Computed values

Compound; Symmetry; Case; Method; Remark; Net moment [μB per atom]; observed
MnSe; -; (001) film, about 8 Å thick; PW91; not the ground state; 2.3; -
Ag2CeYSe4; C2/m; (100) surface, 18.5 Å film; GGA-PBEsol; -; 0.1; -
trirutile CoTa2O6; -; (001) surface, film 18.0 angstroms in thickness; HSE06 hybrid DFT; -; 0.3; -
RuFe2Ni; P4/mmm; (110) surface, film 8.4 angstroms in thickness; GGA-PBE; -; 1.3; -
Co3Cu; C2/m; -; DFT-LDA; -; 1.1; -
TiVO4; I-4m2; (100) surface, film 7.5 angstroms in thickness; DFT-LDA; -; 0.1; -
Heusler MnFe2Si; -; -; GGA-PBEsol; -; 0.8; saturation moment per atom 0.4625 μB (2 K, spontaneous magnetization)
shandite Co3Sn2S2; -; -; GGA-PBEsol; -; 0.1; saturation moment per atom 0.1329 μB (shandite, magnetometry)
TiFeB2; Pmn21; (100) surface, 9.1 Å film; GGA-PBE; not the ground state; 0.2; -
MnCoSn2O6; R3; -; GGA-PBEsol; not the ground state; 0.8; -
BeFeNiSi; -; (110) film, about 8 Å thick, with Ga for the outermost Be; GGA-PBE; doubtful; 0.1; -
Sr2FeO3Cl; P4/nmm; -; r2SCAN meta-GGA; not the ground state; 0.7; -